Computed values

Within GGA-PBEsol, ScGaAl2N4 (P-42m, No. 111) is found to have an average volume per atom of 12 Å³/atom.
PbSnTe2 (Pmma, No. 51) (-0.5% (001) biaxial strain) was studied in r²SCAN, where its average volume per atom equals 34 Å³/atom.
Within PET-MAD-S 1.6 (machine-learned potential), MgZnO2 (Pmn2_1, No. 31) is found to have an average volume per atom of 12 Å³/atom.
GeSi2 (Cm, No. 8) was studied in GGA-PBE, where its average volume per atom equals 22 Å³/atom.
Within GGA-PBE, PbSiH8 (Amm2, No. 38) (remark: doubtful: it relaxed to a cell whose proportions differ from the given one's by over 8%) is found to have an average volume per atom of 11 Å³/atom.
Within r²SCAN+D3(BJ), Sc2TaVO8 (I-4) (-3% biaxial strain in the (001) plane) is found to have an average volume per atom of 10 Å³/atom.
Li4MgCr3O8 (R-3m, No. 166) was studied in PBE+U, where its average volume per atom equals 9 Å³/atom.
Within GGA-PBE, InB4N5 (R3m) is found to have an average volume per atom of 8 Å³/atom.
Ta2NbSi6 (C222) was studied in PET-OMat-S (machine-learned potential), where its average volume per atom equals 15 Å³/atom.
cinnabar-type CdTe (P3121) was studied in bond-order (force field), where its average volume per atom equals 30 Å³/atom. In the lab, CdTe (F-43m) shows a volume of 34.01 Å³/atom (diffraction).
SiGe (P-6m2, No. 187) (uniaxial strain ε = -1% along [11-20]) was studied in GFN1-xTB (tight binding), where its average volume per atom equals 23 Å³/atom.
Ti8CN3 (C222, No. 21) was studied in LDA, where its average volume per atom equals 12 Å³/atom.
CoWP (Pnma, No. 62) (-2.4% (001) biaxial strain) was studied in GGA-PBE, where its average volume per atom equals 12 Å³/atom.
Ni4SiGe3 (Pm, No. 6) (uniaxial strain ε = +1% along [010]) was studied in GGA-PBEsol, where its average volume per atom equals 13 Å³/atom.
V2Se5 (I4/mmm) was studied in GGA-PBEsol, where its average volume per atom equals 33 Å³/atom.
Within GGA-PBEsol, SrZrSe3 (P6_3/mmc, No. 194) (external pressure of 0.5 GPa) is found to have an average volume per atom of 26 Å³/atom.
W3Ag (P2/m, No. 10) was studied in PET-OMAD-S (machine-learned potential), where its average volume per atom equals 16 Å³/atom.
Be5Zr (P6/mmm) was studied in GGA-PBEsol, where its average volume per atom equals 10 Å³/atom.
Within AM05, MgGeN2 (R-3m, No. 166) is found to have an average volume per atom of 14 Å³/atom.
KSrCO3F (P-6m2, No. 187) (uniaxial strain ε = +3% along [0001]) was studied in LDA, where its average volume per atom equals 15 Å³/atom. Measurements on unstrained KSrCO3F (P-6m2) find a volume of 16.07 Å³/atom (293 K, diffraction).
Within PET-OMAD-S (machine-learned potential), ZrTiN2 (P3m1, No. 156) is found to have an average volume per atom of 11 Å³/atom.
Fe2Co2PtNi3 (Pmm2, No. 25) was studied in GGA-PBE, where its average volume per atom equals 12 Å³/atom.
LaYSb2 (P4/mmm, No. 123) was studied in revTPSS, where its average volume per atom equals 32 Å³/atom.
W2RuAl5 (P4/mmm, No. 123) was studied in MACE-MPA-0 (machine-learned potential), where its average volume per atom equals 15 Å³/atom.
ZrSiC2 (R3m, No. 160) (+1.5% (0001) biaxial strain) was studied in PET-OMat-S (machine-learned potential), where its average volume per atom equals 14 Å³/atom.
Zr2Se3Te (Cm, No. 8) (+0.5% (100) biaxial strain) was studied in r²SCAN+D3(BJ), where its average volume per atom equals 27 Å³/atom.
Within GGA-PBE, In2SbAs (P-4m2, No. 115) (+1% (001) biaxial strain) is found to have an average volume per atom of 33 Å³/atom.
Within EAM (force field), AuCu I is found to have an average volume per atom of 14 Å³/atom. Experiment gives it a volume of 14.39 Å³/atom (diffraction).
SnO2 (P3121) was studied in GGA-PBEsol, where its average volume per atom equals 16 Å³/atom. In the lab, SnO2 (P42/mnm) shows a volume of 11.92 Å³/atom (diffraction).
Nb3VO8 (Cmmm) (-1% uniaxial strain along [010]) was studied in SevenNet-0 (machine-learned potential) (remark: not the ground state), where its average volume per atom equals 12 Å³/atom.
Cs2SnI6 double perovskite was studied in GGA-PBE, where its average volume per atom equals 49 Å³/atom. In experiments on it, the volume is 43.67 Å³/atom (293 K, diffraction).
Within PET-OMat-S (machine-learned potential), TaNb3Se6 (Pm) (-1% biaxial strain in the (001) plane) is found to have an average volume per atom of 21 Å³/atom.